PBE+U run on Sr2Ca2V3O10 in I4/mmm finished: volume per atom = 12 Å3/atom
PBE run on rhombohedral Bi1 Cr2 O6 Y1 in R3 finished: volume per atom = 13 Å3/atom
PBE+D3(BJ) run on monoclinic Hf3 Se8 Zr1 in P2/m finished: volume per atom = 24 Å3/atom
PET-MAD-S 1.6 (machine-learned potential) run on trigonal C2 Mo1 Si1 in P3m1, (10-10) biaxial strain, ε = +3% finished: volume per atom = 12 Å3/atom
PBE run on Ti4HfCN4 in R3m, -1% uniaxial strain along [11-20] finished: volume per atom = 10 Å3/atom
PBE+D3(BJ) run on monoclinic CuBr2 (copper dibromide) in C2/m, (001) biaxial strain, ε = -0.8% finished: volume per atom = 24 Å3/atom; vs experiment: unstrained CuBr2 (C2/m): volume = 25.58 Å³/atom (293 K, diffraction)
SevenNet-0 (machine-learned potential) run on monoclinic Co1 Cr1 O4 Pt2 in C2/m, (001) biaxial strain, ε = +0.75% (remark: doubtful: it relaxed to a cell whose proportions differ from the given one's by over 8%) finished: volume per atom = 12 Å3/atom
PBE run on Sn2ZrTiO6 in Amm2, -1.5% biaxial strain in the (001) plane finished: volume per atom = 14 Å3/atom
MACE-MPA-0 (machine-learned potential) run on tetragonal Fe2 Pd1 Rh1 in P4/mmm (remark: not the ground state) finished: volume per atom = 14 Å3/atom
r²SCAN run on tetragonal Bi1 Ga1 Ge1 Se4 in I-4m2, at 4 GPa finished: volume per atom = 23 Å3/atom
PBE+D3(BJ) run on monoclinic S3 Se5 Ta4 in Pm, (001) biaxial strain, ε = -1% finished: volume per atom = 20 Å3/atom
GFN1-xTB (tight binding) run on orthorhombic Mo3 Re1 S8 in Pmm2, (010) biaxial strain, ε = -1.6% (remark: doubtful: it relaxed to a cell whose proportions differ from the given one's by over 8%) finished: volume per atom = 17 Å3/atom
PET-OMat-S (machine-learned potential) run on tetragonal F1 O2 W1 in P4/mmm finished: volume per atom = 16 Å3/atom
PBEsol run on trigonal Mg1 O6 Zn5 in P31m, (10-10) biaxial strain, ε = +1% finished: volume per atom = 12 Å3/atom
PET-OMAD-S+D3(BJ) (machine-learned potential) run on elpasolite Cs2NaYBr6 finished: volume per atom = 33 Å3/atom; vs experiment: volume = 36.12 Å³/atom (diffraction)
MACE-MPA-0 (machine-learned potential) run on orthorhombic O4 Pt1 Rh1 in Cmmm, uniaxial strain ε = +1.5% along [010] finished: volume per atom = 11 Å3/atom